Calculated properties

Within DFT-LDA, VSeTe in P$\bar{6}$m2 (in the unit cell of MoSeTe) is found to have a mean density of states in a window of roughly ±0.2 eV centred on E$_{F}$ of 1.012 states/eV per atom, a spin polarization around the Fermi energy of -12.27 % and a highest spin magnetic moment among all atomic sites of 0.549 μB.
Nd$_{2}$NiO$_{4}$ in I4/mmm was studied in r2SCAN+rVV10 (remark: not the ground state), where its highest spin magnetic moment among all atomic sites equals 2.978 μB. In experiments on Nd2NiO4 (P42/ncm), the ordered moment is 3.2 μB (for Nd, at 1.5 K, by neutron diffraction, on a polycrystal).
BaSrTi$_{2}$O$_{6}$ in Fm$\bar{3}$m was studied in GGA-PBEsol, where its volumetric mass density equals 5.646 g/cm^3, its average distance from each atom to its closest neighbor equals 2.135 Å, its lattice parameter a equals 7.885 Å and its ⟨d⟩ from the Ti site to its 6 NNs equals 1.971 Å.
Within SCAN, EuH$_{2}$ in Pnma ((001)-plane biaxial strain: +0.75%) is found to have a highest spin magnetic moment among all atomic sites of 6.616 μB.
ZrGeO$_{4}$ in R$\bar{3}$m was studied in MACE-MPA-0 (machine-learned potential) (remark: doubtful: it relaxed to a cell whose proportions differ from the given one's by over 8%), where its atomic volume equals 10.4 Å³/atom. As measured, ZrGeO4 (I41/a) has a volume of 10.41 Å³/atom (diffraction).
VSi in Amm2 was studied in GGA-PBE, where its E$_{f}$ equals -0.35 eV per atom.
BaGdMn2O5 in P4/mmm was studied in PBE+U, where its E$_{f}$ equals -2.78 eV per atom.
Within GW (G0W0@PBE), rock-salt PbSe in Fm-3m is found to have a calculated direct band gap of 0.727 eV. As measured, PbSe (Fm-3m) has a smallest direct gap of 0.29 eV (rocksalt, 300 K, direct).
Within GGA-PBE, Ta$_{2}$O$_{5}$ in Pbam is found to have a directionally averaged hole effective mass (harmonic mean) of 4.669 mₑ.
Within GW (G0W0@LDA), PbTiO$_{3}$ in R3m is found to have a calculated direct band gap of 3.692 eV.
Within MACE-MPA-0 (machine-learned potential), HfZr2CN2 in P-3m1 is found to have a Hill shear modulus of 159.8 GPa, a VRH Young's modulus of 397.9 GPa, a C$_{11}$ of 473.3 GPa, a C$_{12}$ of 158.3 GPa, a C$_{13}$ of 161.4 GPa and a C$_{33}$ of 431.9 GPa.
beta-Ga$_{2}$O$_{3}$ was studied in PET-OMat-S+D3(BJ) (machine-learned potential), where its atomic volume equals 10.8 Å³/atom. As measured, Ga2O3 (C2/m) has a volume of 10.44 Å³/atom (273 K, diffraction).
Within HSE06@PBE, LuTaO$_{4}$ in P$\bar{4}$m2 is found to have a calculated band gap of 4.52 eV.
4H-Ge in P63/mmc (+3.6% shear strain between [1-100] and [11-20]) was studied in GGA-PBE, where its E$_{strained}$ − E$_{unstrained}$ equals 4.403 meV/atom and its shearing stress (τ) equals 1.614 GPa.
Within HSEsol, InScO3 in R32 is found to have a calculated band gap of 4.40 eV.
Ga$_{3}$PAs$_{2}$ in P3m1 was studied in WC, where its directionally averaged hole effective mass (harmonic mean) equals 0.103 mₑ.
Within Stillinger-Weber (force field), CdZnSeTe in Pmm2 (remark: without LO-TO splitting) is found to have a highest Γ-point phonon frequency of 302 cm-1.
Zr$_{2}$Sn$_{3}$O$_{10}$ in Cmmm was studied in r²SCAN, where its atomic volume equals 12.4 Å³/atom.
Within optB88-vdW, ZnSiSe$_{3}$ in Cm (pressurized to 1 GPa) is found to have a directionally averaged hole effective mass (harmonic mean) of 0.514 mₑ.
Hf$_{2}$ZrS$_{6}$ in P$\bar{3}$m1 ((0001)-plane biaxial strain: -1.5%) was studied in PET-OMAD-S+D3(BJ) (machine-learned potential), where its E$_{strained}$ − E$_{unstrained}$ equals 4.642 meV/atom and its average in-plane stress (σ$_{xx}$ + σ$_{yy}$)/2 (tensile > 0) equals -2.521 GPa.
Within HSE, SnWO$_{5}$ in Pm ((001)-plane biaxial strain: +0.8%) is found to have a calculated direct band gap of 2.318 eV.
Within GGA-PBEsol, TmZrSb in I4/mmm (uniaxially strained by +2.4% along [110]) is found to have a magnetization M of 0.43 Bohr magnetons per atom.
InGaAl2S6 (indium gallium aluminum sulfide) in R3 was studied in SevenNet-l3i5 (machine-learned potential), where its Hill shear modulus equals 29.61 GPa, its VRH Young's modulus equals 79.88 GPa, its C$_{11}$ equals 143.7 GPa, its C$_{12}$ equals 77.41 GPa, its C$_{13}$ equals 52.87 GPa and its C$_{33}$ equals 140.9 GPa.
MgZn3O4 in P3m1 (-3.6% biaxial strain in the (0001) plane, other dimensions held) was studied in GGA-PBEsol (remark: doubtful: the differences between the cells may be largely numerical noise or rounding), where its electron effective mass m* equals 0.22 mₑ.